δ-Al(OH)3 | r2SCAN+rVV10 | volume 6.6 Å³ per atom [expt.: Al(OH)3 (P21/c): volume = 7.64 Å³/atom (diffraction)]
magnesium mercury zinc selenide (MgHgZn2Se4) (space group I-42m, #121) | DFT-r2SCAN | volume 25.1 Å³ per atom
murashkoite (FeP) | the RPA on formation and cohesion (on r2SCAN's orbitals) | cohesive energy by the RPA 4.24 eV per atom | formation energy by the RPA -0.46 eV per atom [expt.: formation enthalpy = -30 kcal/mol (298 K)]
TiTa4 (space group R-3m) | DFT-r2SCAN | volume 17.9 Å³ per atom
Bi2(SeO4)(TeO3)2 (space group C2/c) | DFT-r2SCAN | volume 15.6 Å³ per atom [expt.: volume = 14.83 Å³/atom (173 K, diffraction)]
Rb2LiSbCl6 (space group Fm-3m, #225) | DFT-HSE06 | calculated band gap 3.74 eV
Ba2OI2 (space group Ibam) | DFT-r2SCAN | volume 36.5 Å³ per atom
alpha-Sr2V2O7 (space group P-1) | r2SCAN+U | bulk modulus 58 GPa
Cu2MnSiSe4 (space group Pmn21), (010) surface | DFT-r2SCAN | ionization potential 5.15 eV
Na2MgGeTe4 (space group I-4, #82) | DFT-HSE06 | calculated least direct gap 2.18 eV
magnesium zinc selenide (MgZnSe2) (space group I-42d, #122) | DFT-r2SCAN | density 4.20 g/cm³ | energy above competing phases 14 meV/atom | cohesive energy 3.21 eV/atom
Mo2TeSe3 (space group P3m1, #156) | r2SCAN+rVV10 | shear modulus 34 GPa | Young's modulus 82 GPa
BaSrSiSe4 (space group P21/m) | r2SCAN+rVV10 | bulk modulus 32 GPa
intermetallic Pd8In (space group I4/mmm, #139), (110) facet | DFT-r2SCAN | surface energy 1.67 J/m²
hafnium zirconium tin antimonide (HfZr2Sn4Sb2) (space group C2, #5) | DFT-r2SCAN | density 8.80 g/cm³ | energy above competing phases 37 meV/atom | cohesive energy 4.40 eV/atom | states at Fermi level 0.33 per eV per atom
strontium chromium oxide (Sr3Cr2O7) (space group I4/mmm, #139), transition: Néel | HSE06 fit to orders | mean-field Néel temperature by the fit to orders in HSE06 173 K | Curie-Weiss temperature by the fit to orders in HSE06 -174 K | magnon bandwidth by the fit to orders in HSE06 50 meV | magnon speed by the fit to orders in HSE06 17.5 km/s